Simulation summary

Formula	Space group	Case	Functional	Remark	Result	experimental value
NbCuSn	P6$_{3}$/mmc, No. 194	-	r2SCAN-L	-	formation enthalpy 0.0 eV/atom	-
LaBiO$_{2}$I$_{2}$	P4mm, No. 99	-	DFT (LDA)	-	calculated direct band gap 1.776 eV	-
WTi$_{3}$	Cmmm, No. 65	-	PET-MAD-S 1.6 (machine-learned potential)	-	formation enthalpy 0.0 eV/atom	-
CoMn	Pm-3m	-	MACE-MPA-0 (machine-learned potential)	-	mean atomic volume 12 A^3/atom	-
VSn	R-3m	-	DFT-HSE06	doubtful: it includes the strain energy of another functional's geometry	ΔE relative to P6/mmm 450.0 meV/atom	-
Ga$_{2}$Al$_{2}$As$_{3}$Sb	Cmm2, No. 35	-	DFT-PBEsol	-	calculated direct band gap 0.383 eV	-
γ-CuTi-type TiAg	-	+3.6% shear strain between [100] and [001]	optB88-vdW	-	calculated bandgap 0.0 eV	-
La3SeS2	P-3m1	on the lattice of Y3SeS2	DFT-r2SCAN	-	room-temperature resistivity 13 μΩ·cm	-
SrAuZnGa$_{2}$	I$\bar{4}$m2, No. 119	-	GAM	-	density of electronic states g(E) within roughly 0.2 eV on either side of the Fermi level 0.480 states/eV per atom	-
magnesium boron nitride	P6$_{3}$/mmc, No. 194	-0.5% biaxial strain in the (11-20) plane	DFT-HSE06	-	calculated bandgap 2.5 eV	-
Sr$_{3}$SSe$_{2}$	P$\bar{3}$m1, No. 164	at 1 GPa	DFT-PBEsol	-	ε$_{s}$ 11	-
BaAu2AlGe	F222	-	PET-OMat-S (machine-learned potential)	-	highest zone-center phonon frequency of the computed cell 216.5 1/cm	-
Hf$_{2}$ZrGa$_{3}$Al$_{6}$	Fmmm, No. 69	-	DFT-HSE06	-	bulk modulus B 112 GPa	-
Nb$_{4}$Cu	C2/m, No. 12	-	DFT-PBEsol	-	mean atomic volume 16 A^3/atom	-
FrAuSe	Cmcm, No. 63	-	DFT-PBEsol	-	bulk modulus B 14 GPa	-
Ga$_{2}$BNP$_{2}$	Cm, No. 8	-	DFT-PBEsol	-	mean atomic volume 14 A^3/atom	-
Pb$_{4}$CdS$_{4}$Se	R3m, No. 160	-	DFT-PBEsol	-	formation enthalpy -0.5 eV/atom	-
TiAlO3	R-3	-	DFT-PBEsol	-	lowest zone-center optical phonon frequency (negative if imaginary) 56.21 1/cm	-
SrAl2Ge2O8	P-3	-	DFT-HSE06	-	calculated bandgap 5.7 eV	-
SnPb$_{5}$S$_{2}$Se$_{4}$	C2/m, No. 12	-	DFT-r2SCAN	-	mean atomic volume 28 A^3/atom	-
TaNb$_{3}$Mo$_{2}$C$_{3}$	P3m1, No. 156	-	DFT (LDA)	-	density of electronic states g(E) within roughly 0.2 eV on either side of the Fermi level 0.413 states/eV per atom	-
ReIr$_{3}$	P6$_{3}$/mmc, No. 194	-	DFT-r2SCAN	-	ρ 22.23 g cm⁻³; mean NN distance 2.694 Å; lattice parameter a 5.490 Å; length of lattice vector c 4.366 Å; mean distance d$_{avg}$ of the 12 nearest atoms from the Re site 2.720 Å	-
Mg2Pt	I4/mcm	-	DFT-PBEsol	-	formation enthalpy -0.7 eV/atom	formation enthalpy = -195.6 kJ/mol (powder, 298 K, solution calorimetry in tin)
PdGeS$_{3}$	C2/m, No. 12	-	r2SCAN+rVV10	-	lattice parameter a 14.18 Å; b lattice parameter 3.462 Å; length of lattice vector c 9.102 Å; ρ 4.271 g cm⁻³; mean NN distance 2.253 Å; interaxial angle β in the conventional cell 106.8 degrees	a = 14.217, b = 3.453, c = 9.079 Å (cell quoted from ICSD entry 408505, on the paper's own axes); PdGeS3 (monoclinic): density = 4.298 g/cm³ (X-ray density)